Within MACE-MPA-0 (machine-learned potential), rhombohedral Al2O3 (R3m) is found to have a volume per atom of 9.3 Å³ per atom. Experiment gives Al2O3 (R-3c) a volume of 8.49 Å³/atom (diffraction).
Within MACE-MPA-0 (machine-learned potential), rhombohedral FeCo (R-3m) is found to have a volume per atom of 11.6 Å³ per atom. In the lab, FeCo (Pm-3m) shows a volume of 11.66 Å³/atom (diffraction).
tetragonal Pb8PtNiRh2 (P422) was studied in PBE, where its volume per atom equals 23.1 Å³ per atom.
monoclinic Zn7HgSeS7 (Pm) was studied in PBE, where its volume per atom equals 21.4 Å³ per atom.